First-principles data

GW (G₀W₀@HSE06) gives hexagonal NaAgF2 [P63/mmc] a computed smallest direct gap of 5.524 eV. HISS gives rhombohedral Pb4MgS5 [R-3m] (at 2 GPa) a computed smallest direct gap of 1.139 eV. RS-DDH predicts that hexagonal InGaAlAs3 [P63mc] has a computed smallest direct gap of 0.769 eV. LDA gives Cu2In2SO3 [Cm] (remark: doubtful: the gap is so narrow that the bands may be crossed or inverted) a computed smallest direct gap of 0.319 eV. HISS predicts that Mg4ZnSe5 [R3m] has a computed smallest direct gap of 3.460 eV, a hole mass (harmonic mean over directions) of 0.536 m_e, a shear modulus (Hill average) of 19.82 GPa, a Young's modulus (Hill average) of 52.93 GPa, an elastic constant C11 of 85.81 GPa and an elastic constant C12 of 39.61 GPa. PBEsol predicts that Cs2ZnF4 [I4/mmm] has a computed smallest direct gap of 5.471 eV. DD-r2SCANH predicts that Pb4CdS3Se2 [I4mm] (on the lattice of Pb4MgS3Se2) has a computed smallest direct gap of 1.131 eV. SCAN0 predicts that wurtz-stannite Cu2CdSiSe4 (+6.75% shear strain between [100] and [001]) has a computed smallest direct gap of 2.384 eV. HSE06 predicts that orthorhombic ordered CdS0.5Te0.5 [Pmn21] has a computed smallest direct gap of 1.222 eV. HSE06 gives cassiterite (tin dioxide) a computed smallest direct gap of 2.794 eV. Experimentally, SnO2 (P42/mnm) has a band gap of 3.59 eV (rutile, direct forbidden). r²SCAN predicts that orthorhombic ordered Mg0.875Hg0.125O [Cmmm] has a computed smallest direct gap of 2.611 eV. r2SCAN+SOC gives monoclinic CsK2Au3Br6 [C2/m] a computed smallest direct gap of 3.465 eV. HSE06 predicts that CsHSe [Pm] has a computed smallest direct gap of 3.545 eV. HSE06 gives zinc-blende gallium phosphide [F-43m] a computed smallest direct gap of 2.828 eV. Experimentally, it has a smallest direct gap of 2.78 eV (298 K, at zone centre). HSE06 predicts that monoclinic ordered NaInS1.5Se0.5 [C2] has a computed smallest direct gap of 2.889 eV. As measured, NaInS1.5Se0.5 (alloy, R-3m) has a band gap of 2.89 eV (optical reflectance). sX-LDA predicts that stannite-type silver zinc tin sulfide has a computed smallest direct gap of 1.152 eV.